First-principles data

| crystal | symmetry | case | theory | remark | result | observed |
|---|---|---|---|---|---|---|
| Pb3Sn2SeTe4 | I4mm | uniaxial [100] strain of +1.2% | PET-OMAD-S (machine-learned potential) | - | volume 31.6 Å³/atom | - |
| HfPdCu | I4mm | - | optPBE-vdW | - | volume 16.4 Å³/atom | - |
| SnHfNb2S8 | P2/m | - | HSE06+D3(BJ) | - | computed band gap 0.00 eV | - |
| Cd4HgSSe4 | R3m | -0.8% biaxial strain in the (0001) plane | SOGGA | - | energy relative to the unstrained cell 1.125 meV/atom; mean in-plane stress, positive in tension -0.700 GPa | - |
| Rh3Zn2Sb | P-3m1 | - | GGA-PBEsol | without LO-TO splitting | highest zone-center phonon frequency 206 cm-1 | - |
| P2Te2O7 | C2/m | - | r²SCAN+rVV10 | - | formation energy -1.14 eV/atom | - |
| Zr3As | Pm-3n | - | HSE06 hybrid DFT | - | volume 20.1 Å³/atom | - |
| Y4AsTe3 | Cmmm | - | r2SCAN meta-GGA | without LO-TO splitting | highest zone-center phonon frequency 213 cm-1 | - |
| CaAlGa3O7 | P1 | - | r2SCAN meta-GGA | doubtful: the cell isn't fully relaxed | volume 13.2 Å³/atom | - |
| CoNi2Zn3 | P4/mmm | - | PET-OMat-S (machine-learned potential) | - | lowest optical phonon at the zone centre (negative if imaginary) 128.4 cm⁻¹ | - |
| InGa2TeSe2 | P3m1 | +1.2% isotropic strain within the (0001) plane | MACE-MPA-0+D3(BJ) (machine-learned potential) | - | energy relative to the unstrained cell 2.127 meV/atom; mean in-plane stress, positive in tension 0.998 GPa | - |
| CoAlGe | P4/nmm | +2% biaxial (110) strain at constant perpendicular cell length | PET-OMat-S (machine-learned potential) | - | lowest optical phonon at the zone centre (negative if imaginary) 127.1 cm⁻¹ | - |
| ScBr2Cl | P1 | - | rVV10 | doubtful | mean electron effective mass 2.66 m_e | - |
| MoNiSn | P63/mmc | keeping the NbNiSn lattice | HSE06 hybrid DFT | - | density of states within about 0.2 eV of the Fermi level 0.296 states/eV per atom; spin polarisation near the Fermi level -4.85 %; largest spin moment on one atom 1.262 μB | - |
| AlB3N2As2 | Cmm2 | - | r²SCAN+SOC | - | volume 10.7 Å³/atom | - |
| Hf3ZrGe4Sb4 | I4mm | at 3 GPa | HSE06 hybrid DFT | - | computed band gap 0.00 eV | - |
| 2H-tin disulfide | P-3m1 | at 3 GPa | rev-vdW-DF2 | - | lowest optical phonon at the zone centre (negative if imaginary) 203.7 cm⁻¹; mean lattice thermal conductivity at 300 K 10.41 W/(m K); lattice thermal conductivity across the c axis at 300 K 13.68 W/(m K); mean lattice thermal conductivity at 300 K with a single isotope of each element 10.72 W/(m K) | SnS2 (P-3m1): thermal conductivity 3.45 W/(m K) (nanostructure, 16 nm, in the basal plane, 295 K, microfabricated thermoelectric measurement platform) |
| Cd2Zn2S3Se | Amm2 | - | r2SCAN meta-GGA | - | hole mass (harmonic mean over directions) 0.370 m_e | - |
| NbRu2Al | Fm-3m | +0.5% biaxial strain in the (001) plane | rev-vdW-DF2 | - | lowest optical phonon at the zone centre (negative if imaginary) 197.7 cm⁻¹ | - |
| PbCd2S3 | Imm2 | - | rev-vdW-DF2 | - | formation energy -0.59 eV/atom | - |
| Cr3Mo2WB6 | C2 | - | LAK | doubtful: it includes the strain energy of another functional's geometry | formation energy -0.29 eV/atom | - |
| MgC2 | P42/mnm | - | GGA-PBEsol | - | volume 12.6 Å³/atom | - |
| TiSe | P63/mmc | - | GGA-PBEsol | - | density of states within about 0.4 eV of the Fermi level 0.605 states/eV per atom | - |
| CaIrRuGe2 | I-4m2 | keeping the CaCoRuGe2 lattice | r²SCAN+rVV10 | - | density of states within about 0.2 eV of the Fermi level 0.501 states/eV per atom | - |
| CsCl3 | R-3m | - | DFT-LDA | - | bulk modulus 20 GPa | - |
| B1 indium phosphide | - | +1% biaxial (110) strain at constant perpendicular cell length | vdW-DF-C09 | without LO-TO splitting | highest zone-center phonon frequency 165 cm-1 | unstrained InP (zinc blende (B3), F-43m): highest zone-centre phonon 306.9 cm⁻¹ (confocal micro-Raman) |
| hafnium silicate (HfSiO4) | I41/amd | - | LAK | - | computed smallest direct gap 6.473 eV | - |
| indium nitride (InN) | - | sheared by +1.5% between the [1-100] and [0001] axes | GFN1-xTB (tight binding) | without LO-TO splitting | highest zone-center phonon frequency 432 cm-1 | InN (F-43m): highest zone-centre phonon 457 cm⁻¹ (film, Raman scattering) |
| WIr2Ga | P4/mmm | - | BEEF-vdW | - | formation energy -0.35 eV/atom | - |
| MoW2 | Cmme | - | EAM (force field) | - | volume 15.8 Å³/atom | - |
| Sr2PtAl2Ga | P-6m2 | - | MACE-MPA-0 (machine-learned potential) | - | volume 26.2 Å³/atom | - |
| beta-gallium(II) sulfide | P63/mmc | sheared by +1.12% between the [1-100] and [11-20] axes | PBE0-1/3 | - | computed smallest direct gap 4.083 eV | unstrained GaS (P63/mmc): smallest direct gap 2.8 eV (298 K, approximate one-photon absorption edge) |